At the MS2 level, PdAu2InSn (P3m1) (remark: doubtful: it includes the strain energy of another functional's geometry) shows a formation energy of -0.2 eV per atom.
At the PBE+D3(BJ) level, Hf2Zr2Se5Te3 (Pm, #6) (+2.4% equibiaxial strain in (100)) shows a volume of 27 Å³ per atom.
According to PET-MAD-S 1.6 (machine-learned potential), ordered Sn0.4Ge0.2Si0.4 (R3m, #160) has a lowest optical phonon at the zone centre (negative if imaginary) of 36.73 cm⁻¹.
At the mBJ level, Cs4SnS4 (P-43m, #215) shows an electron effective mass of 2.12 electron masses.
According to PW91, a nanosheet of ZrSnSe4 has a work function of 5.9 eV.
According to DFT (PBE), M'-YTaO4 (P2/c, #13) (under uniaxial strain of -2% in the [010] direction) (remark: doubtful: the k-points may have missed a band edge, or a crossing of bands) has an electron effective mass of 1.79 electron masses.
At the DFT (PBE) level, Co5Ga3GeSi (Cmcm, #63) shows a largest spin moment on one atom of 0.240 μB.
At the PET-OMat-S+D3(BJ) (machine-learned potential) level, Sr2CaGa3Si3H3 (R3, #146) shows a shear modulus (Hill average) of 47.14 GPa, a Young's modulus (Hill average) of 110.8 GPa, an elastic constant C11 of 151.3 GPa, an elastic constant C12 of 36.55 GPa, an elastic constant C13 of 25.08 GPa and an elastic constant C33 of 71.77 GPa.
At the PET-OMat-S (machine-learned potential) level, NbVCSn (P3m1, #156) (12 GPa) shows a volume of 16 Å³ per atom.
According to DFT (PBEsol), 27R-SiC (R3m, #160) has a calculated smallest direct gap of 3.070 eV. As measured, SiC (cubic, F-43m) has a smallest direct gap of 6.0 eV (300 K).
According to DFT (PBE), RhCuAl2 (P2/m, #10) has a volume of 14 Å³ per atom.
According to PET-OMat-S (machine-learned potential), ScBi2FeO6 (R3, #146) (+2.25% biaxial strain parallel to (0001), zero out-of-plane strain) (remark: not the ground state) has an energy relative to the unstrained cell of 12.04 meV/atom and a mean in-plane stress, positive in tension of 5.856 GPa.
At the DFT (PBE) level, a nanosheet of ZrSn3S8 (biaxial in-plane strain ε = -2.4%) shows an electron effective mass of 0.32 electron masses.
According to DFT (PBEsol), Ga5AlAs6 (Cm, #8) (under uniaxial strain of +0.8% in the [001] direction) has a lattice constant a of 20.90 Å, a lattice constant b of 4.018 Å, a lattice constant c of 7.018 Å, a density of 4.940 g/cm³, a mean distance to the nearest neighbour of 2.463 Å and a shortest distance from As to its first shell of neighbours of 2.460 Å.
At the DFT-LDA level, trigonal GeSb4Te7 shows a volume of 29 Å³ per atom.
According to DFT (r2SCAN), ordered Hf0.5Zr0.5O2 (P-4m2, #115) (-1.5% equibiaxial strain in (001)) has a volume of 11 Å³ per atom.
At the DFT (PBE) level, Pd2CuSn (P-6m2, #187) shows a volume of 19 Å³ per atom.
At the DFT (PBE) level, Mg3CO (Cmme, #67) (16 GPa) shows a density of states within about 0.2 eV of the Fermi level of 0.098 states/eV per atom.
At the DFT (PBE) level, InN (P6_3/mmc, #194) shows a volume of 13 Å³ per atom. When InN (P63mc) is measured, the volume is 15.39 Å³/atom (diffraction).
At the DFT (PBEsol) level, CoAuIn2 (Cmmm, #65) (remark: doubtful) shows a magnetic moment of 0.2 μB per atom.
At the rev-vdW-DF2 level, cubic BAs (F-43m) shows a calculated smallest direct gap of 3.305 eV. In the lab, it shows a smallest direct gap of 4.12 eV (298 K, ellipsometry).
At the DFT-LDA level, SnBi4Te7 (P-3m1, #164) (remark: doubtful: the gap is so narrow that the bands may be inverted) shows an electron effective mass of 0.10 electron masses.
At the DFT (PBEsol) level, FeCoNi (Imm2) (+1% uniaxial strain along [010], other dimensions held) shows a calculated band gap of 0.0 eV.
At the r2SCAN+D3(BJ) level, Al2Ga6Te3Se3S2 (Pm) (at 6 GPa) shows a hole mass (harmonic mean over directions) of 0.300 m_e.